How well do first-principles methods describe TmFe2Ge2 (I4/mmm)?

Band gap. Calculations give 0.00 eV with GGA-PBE and 0.00 eV with GGA-PBEsol. Experiment gives 0 eV (metallic, no gap).